DFT results

r2SCAN+U predicts that Fe2Mo3O8 (space group Cm, no. 8) has a site magnetic moment (max.) of 3.43 Bohr magnetons, a J_s of 0.00 T and an energetic preference for ferromagnetism over the lowest-lying alternative ordering of -13 meV per magnetic atom. Experiment gives Fe2Mo3O8 (hexagonal polar, P63mc) an ordered moment of 4.61 μB (for Fe, 1.7 K, neutron powder diffraction).
r2SCAN meta-GGA gives ThCo2B6 (space group Immm, no. 71) a shear elastic modulus of 163.8 GPa and a Young's modulus of 401 GPa.
RPBE against the same structure gives Fe2P-type HfO2 (compare: structure) a relative energy ΔE_RPBE with respect to the trial's reported lower-energy structure of 208 meV/atom.
r2SCAN+rVV10 gives Cs2HfBr4F2 (space group I4/mmm, no. 139) a bulk modulus B_0 of 13 GPa.
r2SCAN meta-GGA predicts that CeOF2 (space group P2_12_12_1, no. 19) has a computed E_g^dir of 1.65 eV.
RPBE against the same mixture gives Cs3CrO4F (space group I4/mcm, no. 140) (compare: mixture) an energy above the competing-phase mixture (RPBE) of 5 meV/atom.
HSE06 hybrid DFT predicts that Bi3AsO6 (space group R-3m, no. 166) has a computed band gap of 3.2 eV.
r2SCAN+rVV10 predicts that RuOF3 (space group Immm, no. 71) has a volume of 12 Å3/atom.
DFT (PBE) predicts that Sc2B3C5 (space group Pmc2_1, no. 26) has a formation energy per atom of -0.4 eV per atom.
r2SCAN meta-GGA predicts that Zn3FeSe4 (space group P-4m2, no. 115) has a computed band gap of 0.5 eV.
r2SCAN meta-GGA predicts that LaNb2Ga4 (space group I4/mmm) (no spin) has a shear elastic modulus of 55 GPa and a Young's modulus of 142 GPa.
DFT (PBE) predicts that half-Heusler HfIrAs has a crystallographic density D_x of 12.78 g/cm^3, an E_hull (compound itself excluded from the hull) of -24 meV/atom, an atomisation energy per atom of 6.43 eV per atom and a density of states at the Fermi energy of 0.02 per eV per atom.
DFT (PBE) gives NbRhSn (space group P6_3/mmc, no. 194) a crystallographic density D_x of 9.93 g/cm^3, an atomisation energy per atom of 5.65 eV per atom and a density of states at the Fermi energy of 0.69 per eV per atom. Experimentally, NbRhSn (AgAsMg type, F-43m) has a density of 9.06 g/cm³ (powder, X-ray density).
r2SCAN meta-GGA gives Cs2LiInF6 (space group R-3m, no. 166) a formation energy per atom of -3.0 eV per atom.
r2SCAN+D3 predicts that ikaite (CaCO3·6H2O) has a formation energy per atom of -1.4 eV per atom.
r2SCAN+U predicts that SiO2 (space group P6_3/mmc, no. 194) (ISPIN = 1) has a formation energy per atom of -3.1 eV per atom. In experiments on SiO2 (phase not stated), the formation enthalpy is -910.7 kJ/mol (298 K).
DFT (PBEsol) predicts that Tl2PbBr4 (space group I-42d, no. 122) has a crystallographic density D_x of 7.23 g/cm^3.
r2SCAN meta-GGA gives B2C2N (space group R-3m, no. 166) a crystallographic density D_x of 3.23 g/cm^3, an E_hull (compound itself excluded from the hull) of 236 meV/atom, an atomisation energy per atom of 6.83 eV per atom and a density of states at the Fermi energy of 0.13 per eV per atom.
r2SCAN meta-GGA gives HBO2 (space group Pna2_1, no. 33) a crystallographic density D_x of 2.67 g/cm^3, an E_hull (compound itself excluded from the hull) of 68 meV/atom and an atomisation energy per atom of 5.49 eV per atom. Measurements on HBO2 (phase not stated) find a density of 2.486 g/cm³.
r2SCAN+U+V gives FeSO4 (space group I-4, no. 82) (element: Fe) an average linear-response Hubbard U (r2SCAN) of 7.36 eV and a mean extended Hubbard parameter V for metal–ligand pairs (r2SCAN, linear response) of 1.49 eV.
r2SCAN+rVV10 predicts that La2CuSbS5 (space group Ima2) has a volume of 21 Å3/atom.
r2SCAN+rVV10 predicts that Na3SeS2 (space group P-62m, no. 189) has a formation energy per atom of -1.0 eV per atom.
DFT (PBE) gives ScSbO4 (space group I4_1md, no. 109) a formation energy per atom of -2.3 eV per atom.
DFT (PBE) gives IrGa (space group P2_13, no. 198) a shear elastic modulus of 71.5 GPa and a Young's modulus of 191 GPa.